Computed values

InAl$_{2}$N$_{2}$As (I$\bar{4}$m2) was studied in DFT-PBEsol, where its formation energy per atom equals -0.42 eV per atom.
Within DFT-PBEsol, CdCuP (P6$_{3}$/mmc) is found to have a mean atomic volume of 16.5 A^3/atom.
CuAu-type InGaAs$_{2}$ was studied in DFT-PBEsol, where its G$_{H}$ equals 32.38 GPa, its E$_{Hill}$ equals 82.58 GPa, its elastic stiffness constant C$_{11}$ equals 109.2 GPa, its elastic stiffness constant C$_{12}$ equals 26.69 GPa, its elastic stiffness constant C$_{13}$ equals 46.68 GPa and its elastic stiffness constant C$_{33}$ equals 92.45 GPa.
Within DFT-PBE, antifluorite Li2Se (Fm-3m) (-1% uniaxial strain along [111]) is found to have a mean atomic volume of 18.1 A^3/atom. When unstrained Li2Se (Fm-3m) is measured, the volume is 18.05 Å³/atom (diffraction).
Within rSCAN, HfSiC$_{2}$ (P3m1) (under uniaxial strain of +3% in the [1$\bar{1}$00] direction, other dimensions fixed) (remark: doubtful) is found to have an orientationally averaged effective hole mass (harmonic average) of 2.203 mₑ.
Li$_{5}$Zr$_{2}$ (R$\bar{3}$m) was studied in DFT-r2SCAN (remark: without LO-TO splitting), where its highest phonon wavenumber at q = 0 (without LO–TO splitting) equals 402 1/cm.
Within DFT (LDA), LiMg$_{2}$Ag$_{3}$ (P$\bar{3}$m1) is found to have a bulk modulus of 74 GPa.
CaScSiH (P$\bar{6}$m2) was studied in DFT-PBEsol, where its near-Fermi-level density of states (DOS, window half-width ≈ 0.2 eV) equals 0.140 states/eV per atom, its G$_{H}$ equals 26.44 GPa, its E$_{Hill}$ equals 69.04 GPa, its Voigt-Reuss-Hill Poisson ratio ν$_{VRH}$ equals 0.306, its v$_{L}$ (polycrystal) equals 6.079 km/s and its polycrystalline transverse sound velocity equals 3.215 km/s.
B3 magnesium telluride was studied in PET-OMAD-S (machine-learned potential), where its bulk modulus equals 41 GPa.
Within MACE-MPA-0 (machine-learned potential), AlB2-type yttrium diboride (+2% uniaxial strain parallel to [11$\bar{2}$0]) is found to have a mean atomic volume of 12.1 A^3/atom. Experimentally, unstrained YB2 (P6/mmm) has a volume of 12.12 Å³/atom (diffraction).
Within DFT-r2SCAN, rock-salt HfN (Fm-3m) (+1.6% uniaxial strain along [110]) is found to have a lowest zone-center optical phonon frequency (negative if imaginary) of 477.8 1/cm.
titanium difluoride (Fm$\bar{3}$m) was studied in revPBE, where its maximum spin magnetic moment on a single atom equals 1.588 μ_B.
TiWN2 (P-6m2) was studied in DFT-PBEsol, where its crystallographic density D$_{x}$ equals 11.08 g/cc, its average distance from each atom to its closest neighbor equals 2.139 Å, its lattice parameter along the a axis equals 2.842 Å, its unit-cell parameter c equals 5.565 Å and its average W-site bond length (6 nearest neighbors) equals 2.127 Å.
IrCu (P$\bar{6}$m2) was studied in DFT-PBE, where its θ$_{D}$^el equals 325.8 K.
Mg2SiGeO6 (R3) was studied in HSE06@PBE, where its theoretical electronic band gap equals 6.54 eV.
Within PET-OMAD-S (machine-learned potential), defect chalcopyrite ZnGa2Se4 (I-4) is found to have a mean atomic volume of 23.5 A^3/atom.
Within DFT (LDA), RuRhNiAl$_{3}$ (P4mm) is found to have a near-Fermi-level density of states (DOS, window half-width ≈ 0.2 eV) of 0.258 states/eV per atom.
platinum(II) sulfide (P4$_{2}$/mmc) (-1.5% uniaxial strain parallel to [001]) was studied in DFT (LDA), where its mean atomic volume equals 18.0 A^3/atom. In the lab, unstrained PtS (P42/mmc) shows a volume of 18.36 Å³/atom (diffraction).
Within DFT-r2SCAN, cobalt aluminide (P2$_{1}$3) (in the PtAl lattice) is found to have a near-Fermi-level density of states (DOS, window half-width ≈ 0.2 eV) of 0.876 states/eV per atom, a spin polarization near E$_{F}$ of -75.40 % and a maximum spin magnetic moment on a single atom of 1.340 μ_B.
Within RPBE, ScAlN$_{2}$ (P4/nmm) (+2.4% isotropic strain within the (001) plane) is found to have a mean atomic volume of 10.7 A^3/atom.
Within DFT-PBEsol, HfTa$_{3}$Al$_{2}$C$_{2}$ (P3m1) is found to have a crystallographic density D$_{x}$ of 11.39 g/cc, an average distance from each atom to its closest neighbor of 2.346 Å, a lattice parameter along the a axis of 3.099 Å, a unit-cell parameter c of 14.01 Å and an average Ta-site bond length (3 nearest neighbors) of 2.172 Å.
Nb$_{3}$Sb (Pm$\bar{3}$n) (pressurized to 3 GPa) was studied in WC (remark: doubtful), where its near-Fermi-level density of states (DOS, window half-width ≈ 0.2 eV) equals 0.465 states/eV per atom.
AlBAs2 (P-4m2) was studied in GW (G0W0 from PBE), where its theoretical lowest direct bandgap equals 1.281 eV.
Within DFT-r2SCAN, ω-zirconium (P6/mmm) (remark: without LO-TO splitting) is found to have a highest phonon wavenumber at q = 0 (without LO–TO splitting) of 156 1/cm.